DFT results

AuBr6Cs2In in #225 was studied in DFT-PBEsol, where its density equals 5.403 g/cm³, its mean distance to the nearest neighbour equals 2.951 Å, its lattice constant a equals 10.91 Å and its mean distance from the Au site to its 6 nearest neighbours equals 2.722 Å. cubic CsPbF3 in Pm-3m was studied in DFT-PBE, where its computed smallest direct gap equals 2.963 eV. Within PET-MAD-S 1.6 (machine-learned potential), CsCl-type GaIr in #221 (remark: without LO-TO splitting) is found to have a highest zone-center phonon of 170 cm⁻¹. Within HSE06@PBE, α-quartz germanium(IV) oxide in #154 is found to have a computed band gap of 5.06 eV. Measurements on it find a band gap of 6.6 eV (hexagonal, quartz type). Sr2OsO2S2 in Imm2 was studied in DFT-PBE, where its volume equals 18.7 Å³ per atom. ordered Hf0.5Zr0.5Se2 in #7 (+2% equibiaxial strain in (010)) was studied in PET-OMat-S (machine-learned potential), where its energy relative to the unstrained cell equals 7.797 meV/atom and its mean in-plane stress, positive in tension equals 2.613 GPa. BaPbF2I2 in R-3m was studied in SevenNet-0 (machine-learned potential), where its lowest optical phonon at the zone centre (negative if imaginary) equals -110.0 cm⁻¹. Within AM05, a sheet of Mn2SeTe (remark: not the ground state) is found to have a magnetic moment of 1.16 μB per atom. wurtzite-derived beta-copper(I) gallium oxide was studied in PET-OMat-S (machine-learned potential), where its lowest optical phonon at the zone centre (negative if imaginary) equals 64.24 cm⁻¹. Within RPBE, C8PbSi7 in #156 (8 GPa) is found to have a computed band gap of 0.00 eV. Within DFT-PBE, ordered Mg0.5Zn0.5SnO3 in #146 is found to have an electron effective mass of 0.24 electron masses. LiPd in #187 (-1.5% equibiaxial strain in (10-10)) was studied in DFT-PBEsol (remark: without LO-TO splitting), where its highest zone-center phonon equals 439 cm⁻¹. Within DFT-r2SCAN, Au2FeO4Sc in #12 (-1% equibiaxial strain in (001)) is found to have a lattice constant a of 5.427 Å, a lattice constant b of 3.111 Å, a lattice constant c of 12.29 Å, a density of 8.943 g/cm³, a mean distance to the nearest neighbour of 2.055 Å and a shortest distance from Fe to its first shell of neighbours of 2.050 Å. Within DFT-PBE, B2 RuTi in #221 ((111) biaxial strain, ε∥ = +3.6%, ε⊥ = 0) is found to have a mean distance to the nearest neighbour of 2.668 Å, a shortest distance from Ru to its first shell of neighbours of 2.668 Å and a longest distance from Ru to its first shell of neighbours of 2.754 Å. Within DFT-PBE, CrLa2O6V in #123 is found to have a density of 6.636 g/cm³, a mean distance to the nearest neighbour of 2.107 Å, a lattice constant a of 3.893 Å, a lattice constant c of 7.869 Å and a mean distance from the La site to its 12 nearest neighbours of 2.763 Å. rutile hafnium(IV) oxide (Imma symmetry before relaxation) was studied in DFT-PBE, where its computed band gap equals 3.79 eV. In the lab, HfO2 (amorphous) shows a band gap of 5.7 eV (electron energy loss spectroscopy). Within PET-MAD-S 1.6 (machine-learned potential), Mo3W4 in #42 (+1% strain applied along the [010] axis) is found to have a volume of 16.0 Å³ per atom. chromium(III) nitride (CrN) in #139 was studied in PW91, where its density of states within about 0.4 eV of the Fermi level equals 0.567 states/eV per atom and its largest spin moment on one atom equals 1.986 μB. Experiment gives CrN (orthorhombic antiferromagnetic, Pnma) an ordered moment of 2.36 μB (for Cr, neutron diffraction). IrCoAl2 in P4/mmm (+1.6% uniaxial strain along [100]) was studied in DFT-PBEsol, where its computed band gap equals 0.00 eV. H2Sn in #225 was studied in DFT (LDA), where its density of states within about 0.2 eV of the Fermi level equals 0.221 states/eV per atom and its mean Fermi velocity equals 9.885 10⁵ m/s. Within PBE+D3(BJ), ordered In0.2Ga0.4Al0.4As in #119 (+3% equibiaxial strain in (001)) is found to have a computed smallest direct gap of 0.346 eV. MgW in #65 was studied in DFT (LDA), where its volume equals 16.3 Å³ per atom. As measured, MgW (P2/c) has a volume of 32.58 Å³/atom (diffraction). Within DFT-PBEsol, Sr2TiZrO6 in P4/mmm (remark: doubtful) is found to have a hole mass (harmonic mean over directions) of 1.350 m_e. GaIn6Sb7 in #160 was studied in revPBE (remark: doubtful: it includes the strain energy of another functional's geometry), where its formation energy equals -0.15 eV per atom.